r²SCAN predicts that Na₂BeSi (Cmcm, orthorhombic) has a heat of formation of 0.04 eV/atom.
r2SCAN+U gives AgMoO2F4 (C2/m) a heat of formation of -1.93 eV/atom.
GGA-PBE gives NbMoB₄ (P6/mmm, hexagonal) a heat of formation of -0.51 eV/atom.
r²SCAN predicts that LiMg₂Ge (Fm3̄m, cubic) has a heat of formation of -0.13 eV/atom.
r²SCAN predicts that Ba₅Te₃I₄ (C2/m, monoclinic) has a heat of formation of -2.04 eV/atom.
r²SCAN predicts that YAsP₄ (P2₁/m, monoclinic) has a heat of formation of -0.63 eV/atom.
r2SCAN+rVV10 predicts that CsNaPtS2 (Cmc21) has a heat of formation of -1.01 eV/atom.
r2SCAN+rVV10 predicts that TlCuS (Pnma, orthorhombic) has a heat of formation of -0.31 eV/atom. In experiments on TlCuS (P4/nmm), the formation enthalpy is -0.3051 eV/atom (298 K, EMF of cells with a Cu+ solid electrolyte).
r²SCAN predicts that SrNi₂AlO₆ (C2/m, monoclinic) has a heat of formation of -2.06 eV/atom.
GGA-PBE gives La₂Mn₂I (P4/mbm, tetragonal) a heat of formation of 0.06 eV/atom.
r²SCAN predicts that NiMn₂Se₃ (P6₃/mcm, hexagonal) has a heat of formation of -0.67 eV/atom.
r2SCAN+rVV10 gives Ag₃CuF₆ (I4/m, tetragonal) a heat of formation of -1.44 eV/atom.
r²SCAN predicts that K5AuAs2 (P63/mmc) has a heat of formation of -0.57 eV/atom.
r²SCAN gives Th₂Si (I4/mcm, tetragonal) a heat of formation of -0.55 eV/atom.
GGA-PBE predicts that Gd9O6N5 (P2/m) has a heat of formation of -2.43 eV/atom.
r²SCAN predicts that yttrium orthoborate (Pnma, orthorhombic) has a heat of formation of -3.32 eV/atom.
r²SCAN predicts that Pd₂CuAuBe (P4/nmm, tetragonal) has a heat of formation of -0.32 eV/atom.
r²SCAN predicts that NbCo3B2 (P6/mmm) has a heat of formation of -0.32 eV/atom.
r²SCAN gives BeInAlTe₄ (I4̄, tetragonal) a heat of formation of -0.50 eV/atom.
r²SCAN predicts that disodium acetylide (C2/m, monoclinic) has a heat of formation of 0.15 eV/atom. As measured, Na2C2 (I41/acd) has a formation enthalpy of 0.04446 eV/atom (298 K).
GGA-PBE predicts that strontium diiodide (Fm3̄m, cubic) has a heat of formation of -1.67 eV/atom. Measurements on SrI2 (Pbca) find a formation enthalpy of -558.1 kJ/mol (298 K).
r²SCAN gives Ti₆Ag₂Zn (I4/mmm, tetragonal) (without spin polarization) a heat of formation of -0.09 eV/atom.
r²SCAN predicts that LuMoO4(OH) (P21/c) has a heat of formation of -2.56 eV/atom.
r²SCAN predicts that Mn₃O₂(SO₄)₂ (P1̄, triclinic) has a heat of formation of -1.71 eV/atom.